* orthorhombic barium titanium sulfide (BaTiS₃) [No. 33]: r2SCAN+rVV10 incompressibility 53 GPa; vs measured: BaTiS3 (P63/mmc): bulk modulus = 55.4 GPa (powder, synchrotron XRD in a diamond anvil cell)
* cubic AlMn₃C [No. 221]: r²SCAN incompressibility 116 GPa
* NiO [Fm-3m]: r2SCAN+U incompressibility 212 GPa; vs measured: bulk modulus = 185 GPa (from the lattice parameter under pressure)
* tetragonal PtRh₂Cr [No. 123]: r²SCAN incompressibility 233 GPa
* rhombohedral BCN [No. 166]: r²SCAN incompressibility 128 GPa
* FeSc4SbO10 [Pm]: r2SCAN+U incompressibility 174 GPa
* hexagonal Be₃CuTi₂ [No. 194]: r²SCAN incompressibility 135 GPa
* cubic Fe₁₁Si₅ [No. 221]: r²SCAN incompressibility 230 GPa
* trigonal Rh₂CoSr₂ [No. 164]: r²SCAN incompressibility 34 GPa
* cubic Al₄Ga₄Fe₇ [No. 215]: GGA-PBEsol incompressibility 179 GPa
* monoclinic FeBrCl₂ [No. 15]: r2SCAN+U+rVV10 incompressibility 12 GPa
* orthorhombic Al₄Co₂FeMn [No. 44]: r²SCAN incompressibility 141 GPa
* rhombohedral Al₂NiGeO₆ [No. 146]: r2SCAN+U incompressibility 240 GPa
* hexagonal IrHf₃C₂ [No. 194]: r²SCAN incompressibility 220 GPa
* CoPSe [Pmn21]: r²SCAN incompressibility 143 GPa
* Mn2SnBi [Pnma]: r²SCAN incompressibility 57 GPa
* orthorhombic Au₂CaSrAs₂ [No. 51]: r²SCAN incompressibility 66 GPa
* hexagonal IrMnSi [No. 189]: r²SCAN incompressibility 201 GPa
* monoclinic Mo₃VNa₂K₂O₁₂ [No. 9]: r²SCAN incompressibility 49 GPa
* hexagonal Ta₄TiC₄As [No. 194]: r²SCAN incompressibility 276 GPa
* hexagonal Ir₄Ni₄Ba₅Rb₃O₂₄ [No. 187]: r²SCAN incompressibility 103 GPa
* orthorhombic Al₃BiTe₃ [No. 20]: r2SCAN+rVV10 incompressibility 33 GPa
* Nb2Fe [Imma]: r²SCAN incompressibility 165 GPa
* monoclinic Cr₄Mg₂ScLiSi₄ [No. 6]: r²SCAN incompressibility 79 GPa
* tetragonal W₂La₂O₇ [No. 88]: r2SCAN+U incompressibility 188 GPa
* MgMnO3 [R-3]: r2SCAN+U incompressibility 182 GPa
* cubic PtPd₆Fe [No. 225]: r²SCAN incompressibility 197 GPa
* poitevinite (CuSO₄·H₂O): r2SCAN+U incompressibility 52 GPa
* monoclinic BeMgB₄C₄ [No. 8]: r2SCAN+rVV10 incompressibility 165 GPa
* monoclinic GaFe₃K₄O₈ [No. 9]: r2SCAN+U incompressibility 59 GPa
* trigonal W₃Nb₆La₂Te₃O₃₆ [No. 164]: r²SCAN incompressibility 95 GPa
* orthorhombic ferric selenide (Fe₂Se₃) [No. 59]: r²SCAN incompressibility 15 GPa